crystal  space group  system  lab value  theory  remark  result
Gd5Fe4Ni2In11  Cmmm  -  -  PBE+U  -  largest local spin magnetic moment μ_spin 7.040 Bohr magnetons
3R-MoSSe  R3m  -1% biaxial strain in the (0001) plane  MoSSe (Janus 2H-type monolayer, P3m1): highest zone-centre phonon 444 cm⁻¹ (monolayer, 10 K, Raman)  PBE+D3(BJ)  without LO-TO splitting  highest phonon wavenumber at q = 0 (without LO–TO splitting) 438 cm⁻¹
K3Sr  Pm-3m  -  -  PBEsol+SOC  -  density of states N(E) averaged over approximately EF ± 0.2 eV 1.054 states/eV per atom; mean carrier speed at the Fermi energy 5.202 10⁵ m/s
ordered Mg0.875Zn0.125O  Cmmm  -  -  PBEsol  -  formation enthalpy -2.65 eV per atom
Co3NiSi8  Cmmm  -3% biaxial strain in the (001) plane  -  PBEsol  -  cell length a 7.313 Å; b lattice parameter 10.33 Å; c lattice constant 3.852 Å; density 5.255 g/cm³; mean nearest-neighbour distance 2.249 Å; d_min(Co–first shell) 2.243 Å
HfZn3  P63/mmc  -  -  PBEsol  -  volume 15.4 A^3/atom
spinel Co2TiO4  Fd-3m  -  -  r2SCAN  -  net magnetic moment μ 0.86 μB/atom
ordered Ge0.75Si0.25  P3m1  -1.5% biaxial strain in the (0001) plane  -  LDA  -  strain-induced change in total energy 6.223 meV per atom; mean in-plane stress (negative in compression) -3.229 GPa
YInAl2N4  P2/m  -  -  GW (G0W0@PBE)  -  calculated band gap 2.11 eV
WSeTe  -  sheet  -  HSE06  -  calculated lowest direct bandgap 1.907 eV
MoPtSi  F-43m  -  -  PBE  -  bulk modulus B 189 GPa
Li3SbTe4  I-42m  -  -  PET-OMAD-S (machine-learned potential)  -  volume 31.2 A^3/atom
Ge2SnMgO4  P4mm  at 3 GPa  -  rVV10  -  volume 14.8 A^3/atom
ZrOTe  F-43m  -  -  PBEsol  -  calculated band gap 0.55 eV
ordered Sc0.5In0.25Al0.25N  Pmmm  at 20 GPa  -  r2SCAN  -  directionally averaged hole effective mass (harmonic mean) 0.460 m0
CrTiNbN3  P3m1  -3% biaxial strain in the (0001) plane, other dimensions held  -  PET-OMat-S (machine-learned potential)  -  strain-induced change in total energy 33.72 meV per atom; mean in-plane stress (negative in compression) -20.00 GPa
PdTaNbS6  Cm  +2.25% uniaxial strain along [010]  -  PBE+D3(BJ)  -  cell length a 11.49 Å; b lattice parameter 3.313 Å; c lattice constant 9.785 Å; density 5.621 g/cm³; mean nearest-neighbour distance 2.402 Å; d_min(Ta–first shell) 2.486 Å
ScInO3  R3c  -  -  r2SCAN+rVV10  doubtful: it includes the strain energy of another functional's geometry  formation enthalpy -2.90 eV per atom
ordered WGe0.5Si1.5  Aem2  -  -  PBE  -  density of states N(E) averaged over approximately EF ± 0.4 eV 0.168 states/eV per atom
ordered Ge1.5Si1.5N4  Pm  -  -  PBE  -  cell length a 7.872 Å; b lattice parameter 3.017 Å; c lattice constant 7.900 Å; density 4.227 g/cm³; mean nearest-neighbour distance 1.779 Å; lattice parameter β (conventional cell) 119.9 deg
Sc3InN4  P21/m  +1.5% uniaxial strain along [100]  -  PBE  -  volume 12.0 A^3/atom
PdCuSn8  C222  +1.2% uniaxial strain along [100]  -  PBE  -  volume 24.9 A^3/atom
TaTi3Si3Ge  Pm  -  -  PET-OMAD-S (machine-learned potential)  -  bulk modulus B 152 GPa
CuBiS3  R-3c  at 6 GPa  -  MACE-MPA-0 (machine-learned potential)  -  volume 18.9 A^3/atom
Ga2B3P5  Imm2  -  -  PBEsol  doubtful: the gap is so narrow that the bands may be inverted  CBM effective mass 0.36 m0
HfMoVC2  R3m  -  -  PET-OMat-S (machine-learned potential)  -  formation enthalpy -0.47 eV per atom
SnReSe4  P2/m  at 1 GPa  -  PBE  -  density of states N(E) averaged over approximately EF ± 0.2 eV 0.642 states/eV per atom; largest local spin magnetic moment μ_spin 0.000 Bohr magnetons
Ta2O5  Cmmm  -1.6% biaxial strain in the (001) plane  unstrained Ta2O5 (Amm2): band gap 4.0 eV (powder, diffuse reflectance)  PBEsol  -  calculated band gap 2.03 eV
Ba2TiSnO6  P4/mmm  +2.4% biaxial strain in the (001) plane  -  r2SCAN  -  volume 13.9 A^3/atom
Ag  Fm-3m  -  band gap 0 eV (a metal, no gap)  SCC-DFTB (tight binding)  -  calculated band gap 0.00 eV
W2Mo2S5Se3  Pm  +2.4% uniaxial strain along [100]  -  GFN1-xTB (tight binding)  -  directionally averaged hole effective mass (harmonic mean) 0.955 m0; strain-induced change in total energy 4.890 meV per atom; uniaxial tensile stress (negative in compression) 3.533 GPa
Lu3ScAg4  Im-3m  -  -  PBE  -  volume 22.1 A^3/atom